Simulation summary

Hf3Cr2In3 (Immm) / HSE03 (remark: not the ground state) / net moment 0.80 μB per atom
C4H3F2N (Pbca) / vdW-DF3-opt1 / volume 9.7 Å³ per atom [experiment: volume 10.40 Å³/atom (120 K, diffraction)]
In2Al4N3Sb3 (P3m1) / N12 / energy of formation -0.15 eV per atom
manganese mononitride (I4/mmm), (100) biaxial strain, ε = -2% / hybrid DFT (HSE06) / net moment 0.00 μB per atom
Sr2AuP (R3m), lattice parameters set to Ba2AuP values / hybrid DFT (HSE06) / computed band gap 1.43 eV
SrSnS3 (Pm-3m) / DFT (PBEsol) / density of states within about 0.2 eV of the Fermi level 0.426 states/eV per atom
Cr2Te2BrI (Pmm2), magnetic ordering: ferromagnetic / hybrid DFT (HSE06) / largest spin moment on one atom 3.315 μB
In5Br4I (C2/m) / DFT (r2SCAN) / lattice constant a 15.52 Å / lattice constant b 4.741 Å / lattice constant c 11.61 Å / density 4.544 g/cm³ / mean distance to the nearest neighbour 3.238 Å / β of the conventional cell 119.2 °
HgFeC4N4S4 (I-4) / WC / net moment 0.29 μB per atom
Ti7W5 (Cmmm) / PET-MAD-S 1.6 (machine-learned potential) / volume 16.5 Å³ per atom
Ba2HgAs2 (Cmc2_1), (001) biaxial strain, ε = -1.6% / DFT (r2SCAN) / computed band gap 0.34 eV
Ba5MgTe5S (Cm) / BEEF-vdW / hole mass (harmonic mean over directions) 0.499 m_e
Li2Ge4O9 (Pca21) / DFT (PBEsol) / computed band gap 2.94 eV
Hf4Fe4Cu2Rh2AlIn3 (Fmm2) / DFT (PBEsol) / net moment 0.00 μB per atom
Y2IrPd3 (R-3m) / r2SCAN+rVV10 / computed band gap 0.00 eV
CsNa2AsO4 (I-42m) / hybrid DFT (HSE06) / volume 17.0 Å³ per atom
CaZrN2 (P4/nmm) / DFT (PBEsol) / computed smallest direct gap 1.422 eV
Hg2Be2SeTe3 (P3m1), +0.8% biaxial strain in the (10-10) plane / PET-OMAD-S (machine-learned potential) / energy relative to the unstrained cell 0.930 meV/atom / mean in-plane stress, positive in tension 0.713 GPa
Pb4SO7 (R3) / hybrid DFT (HSE06) (remark: doubtful: it includes the strain energy of another functional's geometry) / energy of formation -0.52 eV per atom [experiment: Pb4SO7 (phase not stated): formation enthalpy -403 kcal/mol (298 K)]
TaRh2Al5 (I4/mmm), under an applied pressure of 6 GPa / WC / computed band gap 0.00 eV
TaFe6Ga (P4/mmm) / SCAN+rVV10 / net moment 1.53 μB per atom
Y3Co (Cmcm) / DFT (PBEsol) / density of states within about 0.2 eV of the Fermi level 1.350 states/eV per atom
Al2SSe2 (I4_1md), -3.6% strain applied along the [110] axis / DFT (PBEsol) / computed smallest direct gap 2.466 eV
manganese(II) oxide (R-3m), (0001) biaxial strain, ε = -2.4% / DFT (PBEsol) (remark: doubtful) / mean in-plane stress, positive in tension -6.655 GPa